Simulation summary

| crystal | symmetry | expt. | theory | lattice constant a [Å] | lattice constant c [Å] |
|---|---|---|---|---|---|
| ScRu6P4 | P-6m2 | a = 6.9, c = 3.625 Å (single crystal, single-crystal X-ray diffraction) | DFT (r2SCAN) | 6.888 | 3.649 |